With PET-OMat-S (machine-learned potential), we obtain for N3 Ti2 Zr1 (Cmmm, no. 65) a volume of 10.6 Å³ per atom.
With PBEsol, we obtain for ordered Zr$_{0.25}$Hf$_{0.75}$Si (Pmmm, no. 47) a volume of 17.1 Å³ per atom.
Calculations on I1 O2 Sb1 Th2 (P4mm, no. 99) with MACE-MPA-0 (machine-learned potential) yield a volume of 21.7 Å³ per atom.
Calculations on Hf2 O6 Sn1 (C222, no. 21) with PBEsol yield a volume of 24.1 Å³ per atom.
Calculations on In1 O6 Sc1 Zn3 (R3m, no. 160) (uniaxial strain ε = +1% along [11$\bar{2}$0]) with PET-OMAD-S (machine-learned potential) yield a volume of 12.5 Å³ per atom.
Calculations on Hf2WTi2C5 (R3m) (+0.75% uniaxial strain along [1-100]) with PBEsol yield a volume of 10.9 Å³ per atom.
With r2SCAN, we obtain for ordered Ga$_{0.6}$Al$_{0.4}$As (R3m, no. 160) a volume of 22.8 Å³ per atom.
With rev-vdW-DF2, we obtain for Al1 B3 N4 (Pmm2, no. 25) (under 0.5 GPa) a volume of 9.8 Å³ per atom.
Calculations on TiWO5 (Cc) (+0.8% biaxial strain in the (100) plane) with PET-MAD-S 1.6 (machine-learned potential) yield a volume of 11.5 Å³ per atom.
With SevenNet-l3i5 (machine-learned potential), we obtain for ordered Mg$_{0.25}$Zn$_{0.75}$S (Pm$\bar{3}$m, no. 221) a volume of 17.1 Å³ per atom.
When unstrained TiC (Fm-3m) is measured, the volume is 10.13 Å³/atom (diffraction). Calculations on rocksalt TiC (Fm$\bar{3}$m, no. 225) (+2% isotropic strain within the (111) plane) with MEAM (force field) yield a volume of 11.1 Å³ per atom.
Calculations on ordered In$_{0.5}$Al$_{0.5}$N (R3m, no. 160) (uniaxial strain ε = -1.6% along [0001]) with revTPSS yield a volume of 13.0 Å³ per atom.
With PET-MAD-S 1.6 (machine-learned potential), we obtain for Hf1 Li8 O6 (R$\bar{3}$, no. 148) (under 6 GPa) a volume of 8.3 Å³ per atom.
With PBE, we obtain for SrAl2HfO6 (Imm2) (-1.5% uniaxial strain along [100]) a volume of 10.6 Å³ per atom.
With PBEsol, we obtain for CdHgTe2 (Pmc21) (+1.2% uniaxial strain along [100]) a volume of 34.6 Å³ per atom.
With MACE-MPA-0 (machine-learned potential), we obtain for ordered TiNiGe$_{0.25}$Si$_{0.75}$ (Pm, no. 6) a volume of 13.5 Å³ per atom.
Calculations on SrPbSn2O6 (I-42m) with PBEsol yield a volume of 13.4 Å³ per atom.
With PBEsol, we obtain for Hg2 I1 Sb1 (P$\bar{6}$m2, no. 187) (under 0.5 GPa) a volume of 28.7 Å³ per atom.
Calculations on Bi1 Ge1 S4 Sb1 (R3m, no. 160) (-1% isotropic strain within the (0001) plane) with LDA yield a volume of 21.9 Å³ per atom.
With revPBE+D3(BJ), we obtain for Al1 B1 N2 (P$\bar{3}$m1, no. 164) (remark: doubtful: it relaxed to a cell whose proportions differ from the given one's by over 8%) a volume of 11.3 Å³ per atom.
With SevenNet-0 (machine-learned potential), we obtain for Ni3 Pt1 Si4 (Pm, no. 6) a volume of 13.0 Å³ per atom.
Calculations on AuCuIn2O4 (C2/m) (-2.4% uniaxial strain along [100]) with PBEsol yield a volume of 14.1 Å³ per atom.
With rev-vdW-DF2, we obtain for C3 Ge1 Pb4 (Amm2, no. 38) a volume of 23.2 Å³ per atom.
With PBE+D3, we obtain for Li2 N2 Sn1 (P$\bar{3}$m1, no. 164) (uniaxial strain ε = +0.5% along [0001]) a volume of 10.4 Å³ per atom.